- CoNi2In3 (P-3m1): r2SCAN (remark: doubtful) cell volume per atom 15 Å^3/atom
- MgSiAsP (P1), P1 order with 58% unlike pairs: SCAN cell volume per atom 22 Å^3/atom
- gold gallium antimonide AuGa₄Sb (R3̄m): r2SCAN+SOC cell volume per atom 22 Å^3/atom
- orthorhombic inverse perovskite Ca₃SiO (Pnma), (010) biaxial strain, ε = +1%: N12 (remark: doubtful) cell volume per atom 20 Å^3/atom [experimental value: unstrained Ca3SiO (Pnma): volume 20.98 Å³/atom (diffraction)]
- strontium zirconium oxide SrZrO₃ (Pnma): PET-OMat-S (machine-learned potential) cell volume per atom 14 Å^3/atom [experimental value: volume 13.79 Å³/atom (diffraction)]
- PbBi3Fe3TiO12 (R3): HSE06 cell volume per atom 13 Å^3/atom
- cobalt zinc boride Co₃Zn₂B₂ (Cmmm), ferromagnetic (100) planes stacked antiferromagnetically: HSE06 cell volume per atom 10 Å^3/atom
- Mn₄NbGa₃ intermetallic (I4/mmm): r2SCAN cell volume per atom 15 Å^3/atom